First-principles data

Hf3Al3C5 (space group P63/mmc) by r²SCAN => volume 11.9 Å³/atom
NaRhGeO4 (space group P21/m) by r²SCAN => volume 12.1 Å³/atom
tetragonal AuBaSn<sub>3</sub> (space group #107) by r²SCAN => volume 28.6 Å³/atom [expt.: volume 27.75 Å³/atom (293 K, diffraction)]
rhombohedral CoFe<sub>3</sub>O<sub>6</sub> (space group #155) by r²SCAN => volume 9.6 Å³/atom
UCo2P2 (space group I4/mmm) by r²SCAN => volume 14.0 Å³/atom
rhombohedral LiMn<sub>2</sub>O<sub>6</sub>Sb (space group #146) by r²SCAN => volume 10.6 Å³/atom
TiIrAl (space group Pnma) by PBE => volume 15.0 Å³/atom
KPt2Zn2 (space group I4/mmm) by r²SCAN => volume 19.8 Å³/atom
vacancy-ordered double perovskite Cl<sub>6</sub>K<sub>2</sub>Ti (space group #225) by r2SCAN+rVV10 => volume 25.1 Å³/atom [expt.: volume 26.08 Å³/atom (diffraction)]
AgAlBr4 (space group P-42c) by r2SCAN+rVV10 => volume 31.8 Å³/atom
rhombohedral Al<sub>2</sub>Co<sub>4</sub>MnTa (space group #166) by r²SCAN => volume 12.2 Å³/atom
Sm2MgGe2 (space group P4/mbm) by PBE => volume 23.8 Å³/atom